Simulation summary

Compound, Symmetry, System, Theory, Remark, Result, lab value
Ti-Nb-Al compound TiNbAl6, No. 65, -, DFT-HSE06, -, calculated band gap 0.00 eV, -
Cd6S5Se, No. 160, at 0.5 GPa, PET-MAD-S 1.6 (machine-learned potential), -, V/N 25.7 Å3/atom, -
tetragonal yttrium orthoniobate, -, +1% biaxial strain in the (001) plane, DFT-PBEsol, -, V/N 12.3 Å3/atom, unstrained YNbO4 (C2/c): volume = 12.36 Å³/atom (diffraction)
RhSn2, Fm-3m, -, DFT-PBEsol, -, C44 31.95 GPa; polycrystalline Poisson's ratio ν (Hill average) 0.365; longitudinal wave speed c_L in a polycrystal 4.228 km/s; aggregate shear-wave velocity V_S 1.949 km/s; Debye temperature derived from elastic moduli 236.8 K, -
rock-salt stannous telluride, -, +0.5% uniaxial strain along [111], M06-2X, -, calculated lowest direct bandgap 2.258 eV; median optical transition energy 3.760 eV, unstrained SnTe (Fm-3m): band gap = 0.3 eV (0 K)
Pd-Al compound Pd7Al3, No. 12, -, r2SCAN+SOC, doubtful: it includes the strain energy of another functional's geometry, formation energy from the elements -0.76 eV per atom, -
V-W compound V4W3, No. 166, -, MACE-MPA-0 (machine-learned potential), -, V/N 14.6 Å3/atom, -
Ta2IrAl5, C2/m, +2.4% uniaxial strain along [010], DFT-PBEsol, -, V/N 15.8 Å3/atom, -
D022 NbPd3, No. 139, +1.2% biaxial strain in the (001) plane, PET-MAD-S 1.6 (machine-learned potential), -, energy relative to the unstrained structure 3.545 meV atom⁻¹; mean in-plane normal stress in the tension-positive convention 3.065 GPa, -
Ti-Ru-Al compound TiRu2Al, No. 123, -, BLYP, -, mean density of states in a window of roughly ±0.2 eV centred on E_F 0.592 states/eV per atom; average electron speed at the Fermi level 4.109 10⁵ m/s, -
GaAlSe3, Cmc21, +2.4% biaxial strain in the (010) plane, rev-vdW-DF2, -, V/N 23.9 Å3/atom, -
TaMo3Se6Te2, Cm, -, HSE06+D3(BJ), -, mean density of states in a window of roughly ±0.4 eV centred on E_F 0.299 states/eV per atom, -